Cs in Im-3m, -3% biaxial strain in the (111) plane by PBEsol => atomic volume 105 Å³ per atom; vs measured: unstrained Cs (Im-3m): volume 110.45 Å³/atom (5 K, diffraction)
Mg6SSe3Te2 in P3m1 by PBEsol => atomic volume 28 Å³ per atom
Sr3B2Mn3O12 in P-62m by PBE+U => atomic volume 12 Å³ per atom
Pb3TiZr2O9 in Cmmm, at 12 GPa by LDA => atomic volume 12 Å³ per atom
MgCd2S3 in P63mc, at 4.5 GPa by PBE => atomic volume 23 Å³ per atom
B20 CoSi in P213, at 8 GPa by GFN1-xTB (tight binding) => atomic volume 11 Å³ per atom
SbGa5P3As3 in P3m1, at 4.5 GPa by GFN1-xTB (tight binding) => atomic volume 23 Å³ per atom
Sn2SiGeTe8 in Pmmm by PBEsol => atomic volume 32 Å³ per atom
CdZnSi4O10 in Amm2 by r2SCAN => atomic volume 10 Å³ per atom
MnFe2Co2 in Fmmm by PBEsol => atomic volume 11 Å³ per atom
Sr3Sn2O7 in I4/mmm by PBE => atomic volume 15 Å³ per atom; vs measured: Sr3Sn2O7 (Cmcm): volume 14.12 Å³/atom (diffraction)
hafnium(III) nitride (HfN) in P63/mmc, -0.8% uniaxial strain along [0001] by PET-MAD-S 1.6 (machine-learned potential) => atomic volume 11 Å³ per atom; vs measured: unstrained HfN (Fm-3m): volume 11.53 Å³/atom (diffraction)
GaAlAsSb in P3m1, +1.6% biaxial strain in the (0001) plane by PET-OMat-S (machine-learned potential) => atomic volume 27 Å³ per atom
CdZnTe2 in P-4m2, +1.2% biaxial strain in the (110) plane by bond-order (force field) => atomic volume 31 Å³ per atom
CoNi3GeSi3 in Pm by PBEsol => atomic volume 12 Å³ per atom
InGaSb2 in F-43m by PBEsol => atomic volume 32 Å³ per atom